First-principles data

## trigonal WAlC2 (P3m1, #156), B_C (next to 1 Al and 3 W), 1 in 18
r2SCAN meta-GGA results
substitution energy: 0.54 eV

## rhombohedral In3Ga2AlN6 (R3, #146), Cd_Ga (site 1 of 2), 1 in 4
r²SCAN+rVV10 results
substitution energy: 3.01 eV

## monoclinic La6CO5 (C2/m, #12), neutral V_O (site 3 of 3), 36-atom cell
r²SCAN+rVV10 results
density of states within about 0.4 eV of the Fermi level: 0.432 states/eV per atom

## rhombohedral HfSeH2 (R-3m, #166)
HSE12s+SOC results
calculated smallest direct gap: 1.605 eV
hole mass (harmonic mean over directions): 0.508 m_e

## orthorhombic HfPdSi (Pnma, #62)
HSE12 results
volume: 16.0 Å³ per atom
observed: volume = 16.05 Å³/atom (diffraction)

## corundum-type In2O3 (R-3c), Re substituting for In, 1 in 16
mBEEF results
remark: doubtful: it includes the strain energy of another functional's geometry
substitution energy: 3.15 eV

## triclinic SrBiAsO5 (P-1, #2), neutral V_As, 32-atom cell, from the pure elements
DFT (PBEsol) results
formation energy: 7.42 eV

## cubic SrTiO3 (Pm-3m), Ni substituting for Ti, 25% Ni
vdW-DF2 results
remark: doubtful
calculated widest gap near the Fermi level: 0.728 eV
observed: undoped SrTiO3 (cubic perovskite, Pm-3m): band gap = 3.3 eV (indirect, approximate)

## monoclinic Rb2CoI4 (P21/m, #11), neutral Co_i, 28-atom cell
CAM-B3LYP results
calculated gap between filled and empty levels: 3.839 eV
net spin moment of the cell: 13 μB
largest spin moment on one atom: 2.583 μB

## orthorhombic Zr2Co2Sn (Cmmm, #65)
DFT-LDA results
density of states within about 0.2 eV of the Fermi level: 0.878 states/eV per atom

## monoclinic Al5P3As2 (Cm, #8)
PET-OMat-S (machine-learned potential) results
shear modulus (Hill average): 43.56 GPa
Young's modulus (Hill average): 109.7 GPa
Poisson's ratio (Hill average): 0.259
Vickers hardness (empirical estimate): 6.577 GPa
longitudinal speed of sound in a polycrystal: 6.835 km/s
transverse speed of sound in a polycrystal: 3.899 km/s

## tetragonal TaWN (P4/nmm, #129), (1 0 0) face, 6.1 Å film
HSE12s results
remark: doubtful: it includes the strain energy of another functional's geometry
surface energy: 3.77 J/m²

## hexagonal Au5Al (P-62m, #189), neutral Al_Au (next to 2 Al and 10 Au), 36-atom cell
r2SCAN meta-GGA results
density of states within about 0.4 eV of the Fermi level: 0.288 states/eV per atom

## tetragonal Pb4MgSe4S (I4, #79)
PET-MAD-S 1.6 (machine-learned potential) results
bulk modulus: 47 GPa

## tetragonal SrHN (I4mm, #107), (1 1 0) face, 15.9 Å film
HSE06 hybrid DFT results
calculated smallest direct gap: 1.902 eV

## monoclinic In2GaAl5N8 (Cm, #8), neutral V_N (site 8 of 8), 32-atom cell, from the pure elements
r2SCAN meta-GGA results
formation energy: 4.87 eV